Simulation summary

formula; symmetry; system; method; result; experimental value
3R-tungsten diselenide; -; biaxial ε∥ = +1%, (0001) plane; RS-DDH; computed lowest direct bandgap 1.866 eV; unstrained WSe2 (P63/mmc): smallest direct gap 1.69 eV (0 K, reflectance of the A exciton)
ordered Mg0.25Cd0.75O; P-43m; +1.5% uniaxial strain parallel to [110]; HSE06; "computed lowest direct bandgap 1.790 eV; strain energy per atom 0.775 meV per atom; uniaxial stress σ (positive in tension) 1.091 GPa"; -
ordered Mg0.75Hg0.25S; P-43m; -; DD-RSH-CAM; computed lowest direct bandgap 3.566 eV; -
MgCd4SSe4; Imm2; -; CAM-B3LYP; computed lowest direct bandgap 4.361 eV; -